With r²SCAN+SOC, we obtain for TaNbN2 (P-6) a mean atomic volume of 11.4 Å^3/atom.

In the lab, unstrained CsZn4P3 (P4/mmm) shows a volume of 21.56 Å³/atom (200 K, diffraction). Calculations on CsZn4P3 (P4/mmm) (+2.4% uniaxial strain along [001]) with WC yield a mean atomic volume of 21.0 Å^3/atom.

Calculations on PdPt5Ag2 (Immm) (uniaxial strain ε = +0.8% along [001]) with GGA-PBEsol yield a mean atomic volume of 15.3 Å^3/atom.

Experiment gives NbC (Fm-3m) a volume of 11.16 Å³/atom (diffraction). With r²SCAN+SOC, we obtain for NbC (Cmcm) a mean atomic volume of 12.4 Å^3/atom.

Measurements on BaSi2 (P6/mmm) find a volume of 26.87 Å³/atom (diffraction). Calculations on BaSi2 (P6/mmm) with SevenNet-0 (machine-learned potential) yield a mean atomic volume of 25.7 Å^3/atom.

With PET-MAD-S 1.6 (machine-learned potential), we obtain for ZrHfGe2Sb2 (P4mm) a mean atomic volume of 21.0 Å^3/atom.

Calculations on AgGeP (R3m) with r²SCAN yield a mean atomic volume of 22.1 Å^3/atom.

With MACE-MPA-0 (machine-learned potential), we obtain for La2Rh3Pt (R-3m) a mean atomic volume of 19.4 Å^3/atom.

Calculations on Ti3GaN (Pm-3m) with LAK yield a mean atomic volume of 14.2 Å^3/atom.

Calculations on Sc2O (P63mc) with DFT-LDA yield a mean atomic volume of 14.7 Å^3/atom.

With r²SCAN+D3(BJ), we obtain for Zr2IClBr4 (Pm) a mean atomic volume of 32.3 Å^3/atom.

With vdW-DF2, we obtain for BaCdCu (P-6m2) a mean atomic volume of 32.8 Å^3/atom.

Calculations on GeSi7 (P3m1) with PET-OMAD-S (machine-learned potential) yield a mean atomic volume of 20.3 Å^3/atom.

With r²SCAN+D3(BJ), we obtain for Zr5RuAl4 (P4/mmm) a mean atomic volume of 18.7 Å^3/atom.

With GGA-PBEsol, we obtain for Ni6SnAs (P4/mmm) a mean atomic volume of 11.7 Å^3/atom.

Measurements on unstrained Au3Cu (Pm-3m) find a volume of 15.58 Å³/atom (diffraction). Calculations on Au3Cu (Pm-3m) (-4.5% uniaxial strain along [111]) with PET-OMAD-S (machine-learned potential) yield a mean atomic volume of 15.5 Å^3/atom.

With PET-MAD-S 1.6+D3(BJ) (machine-learned potential), we obtain for 3R-MoSe2 (R3m) a mean atomic volume of 20.6 Å^3/atom.

Calculations on Y2PtAg (Fm-3m) with mBEEF yield a mean atomic volume of 22.2 Å^3/atom.

Calculations on BaMg2O3 (Immm) (ε_biax = -0.8% in the (100) plane) with SG4 yield a mean atomic volume of 13.0 Å^3/atom.

With TM, we obtain for CaZnOTe (P63mc) a mean atomic volume of 21.0 Å^3/atom.

Calculations on In4Al4P3As5 (Cm) with r²SCAN yield a mean atomic volume of 24.5 Å^3/atom.

Calculations on InGa3NP2As (Pmm2) (ε_biax = -1.5% in the (001) plane) with DFT-LDA yield a mean atomic volume of 18.7 Å^3/atom.

Calculations on CaZnO2 (P3121) with HSE yield a mean atomic volume of 13.9 Å^3/atom.

Calculations on VSi (P213) with r²SCAN yield a mean atomic volume of 13.1 Å^3/atom.